Calculated properties

GGA-PBE run on rock-salt caesium fluoride [Fm-3m], (110) surface plane, 8.5 Å thick layer finished: calculated band gap = 4.58 eV; vs experimental value: bulk CsF (Fm-3m): band gap 10.0 eV
optB88-vdW run on TiGeO4 [P63mc] finished: calculated band gap = 4.41 eV
HSEsol run on tetradymite-type Sb2SeTe2, sheet, 2 ML finished: calculated band gap = 0.57 eV; vs experimental value: bulk Sb2SeTe2 (R-3m): band gap 0.34 eV (296 K, optical transmission)
DFT-LDA run on WSeTe [P-3m1], sheet, 4 layers finished: calculated band gap = 0.57 eV
HSE run on K2Ga3 [I4/mmm] finished: calculated band gap = 0.71 eV
r²SCAN run on D019 WIr3, (0001) surface plane, 6.6 Å thick layer finished: calculated band gap = 0.00 eV
GGA-PBEsol run on chalcopyrite AISe, (110) surface plane, 10.7 Å thick layer finished: calculated band gap = 0.93 eV; vs experimental value: bulk AgInSe2 (I-42d): band gap 1.23 eV (approximate value)
HSE run on Bi4AsTe4Br [C2/m] (remark: doubtful: the step to a band edge, which was taken from another method's bands, may not hold here) finished: calculated band gap = 0.00 eV
HSE06@PBE run on alpha-quartz SiO2 [P3221] finished: calculated band gap = 7.54 eV; vs experimental value: band gap 9.0 eV (quartz, approximate)
GGA-PBE run on Sc2AlN3 [C2/m], (100) surface plane, 9.2 Å thick layer finished: calculated band gap = 0.83 eV
HSE06@PBE run on calcium diiodide (CaI2) [Pnnm] finished: calculated band gap = 4.73 eV; vs experimental value: CaI2 (P-3m1): band gap 6.0 eV
HSE06@PBE run on CdSnMoO6 [P312], (11-20) surface, 8.0 Å film finished: calculated band gap = 3.50 eV
PBE0@PBE run on GaAlO3 [R-3], (0001) surface plane, 8.8 Å thick layer finished: calculated band gap = 6.28 eV; vs experimental value: GaAlO3 (alloy, R-3c): band gap 6.45 eV (film, XPS energy-loss onset)
PBE0@PBE run on Sb2S3 [Pnma], sheet, 2 layers finished: calculated band gap = 2.42 eV; vs experimental value: bulk Sb2S3 (stibnite, Pnma): band gap 1.72 eV
PBE0@PBE run on Mg2H2O3 [P-3m1] finished: calculated band gap = 6.59 eV
PBE0@PBE run on ordered In0.5Al0.25Ga0.25P [Cm], (010) surface plane, 8.1 Å thick layer finished: calculated band gap = 2.73 eV; vs experimental value: bulk In0.5Al0.25Ga0.25P (alloy, F-43m): band gap 2.25 eV (disordered alloy, at direct-indirect crossover composition)